Simulation summary

## VS2 in P-3m1, sheet, 1 layer
PBE+D3(BJ) results
cleavage energy Ecl: 0.62 J/m2

## (110) tetragonal ScGaAl2P4 surface in No. 123, 10.3 Å thick layer
r2SCAN+rVV10 results
DOS near EF (about ±0.2 eV): 0.277 states/eV per atom

## (11-20) rhombohedral C3Si5 surface in No. 160, 7.9 Å thick layer
r2SCAN meta-GGA results
WF: 4.83 eV

## (010) monoclinic ordered In0.2Ga0.4Al0.4As surface in No. 8, 4.1 Å thick layer
HSE06@PBE results
conduction band minimum below the vacuum level: 3.36 eV

## SiGe3 in P-4m2
Tersoff (force field) results
largest normal-mode wavenumber at the simulation cell's Brillouin-zone center: 434.2 cm⁻¹
mixing enthalpy (reference states: Ge and Si, both in space group Fd-3m): 6.123 meV per atom

## TiO2 in Pnma, (010) surface, 5.7 Å film
HSE03 results
calculated minimum vertical band gap: 4.685 eV
experiment: bulk TiO2 (anatase, I41/amd): smallest direct gap 3.98 eV (experiment quoted from earlier work)

## orthorhombic Ca2PbO4 in No. 55
DFT (PBE) results
V/N: 14.3 A^3/atom
experiment: volume 13.73 Å³/atom (diffraction)

## trigonal ordered GaTe0.75S0.25 in No. 156, neutral Te-on-S antisite (Te_S), (0001) biaxial strain ε = -2%, 32-atom cell, relative to the pure elements
PET-OMAD-S+D3(BJ) (machine-learned potential) results
formation energy E_f: 0.57 eV

## hexagonal NbMoS2Se2 in No. 187, neutral Mo-on-Nb antisite (Mo_Nb), 24 atoms per supercell, pure elements as reference
rev-vdW-DF2 results
formation energy E_f: 0.58 eV

## orthorhombic MoCo2B4 in No. 71
r2SCAN meta-GGA results
ΔHf: -0.35 eV per atom

## CuPt-ordered InP0.5As0.5, Sn replacing In (Sn_In) (next to 3 As and 1 P), 1 in every 14 substituted
PBE+D3 results
calculated highest occupied to lowest unoccupied eigenvalue gap: 0.000 eV

## AgCuZn3 in P3m1
DFT (PBE) results
unit-cell edge length a: 4.227 Å
lattice parameter c: 5.235 Å
crystal density: 7.533 g/cm^3
mean NN distance: 2.521 Å
min. internuclear distance: 2.447 Å

## Ca12N4As3P in Pm
DFT (PBEsol) results
crystal density: 3.175 g/cm^3
mean NN distance: 2.500 Å
unit-cell edge length a: 6.625 Å
b lattice parameter: 9.420 Å
lattice parameter c: 6.643 Å
β (conventional cell): 90.01 deg

## hexagonal HfMoN2 in No. 187
MACE-MPA-0 (machine-learned potential) results
remark: doubtful: it relaxed to a cell whose proportions differ from the given one's by over 8%; without LO-TO splitting
ω_max(Γ): 440 cm⁻¹

## monoclinic ordered Hf0.5Zr0.25Ti0.25S2 in No. 10, 2D sheet, number of layers: 2
vdW-DF-C09 results
electron band mass: 0.53 m₀

## (110) tetragonal RhCuAl2 surface in No. 123, 6.3 Å thick layer
PET-OMat-S (machine-learned potential) results
surface energy per unit area: 1.32 J/m2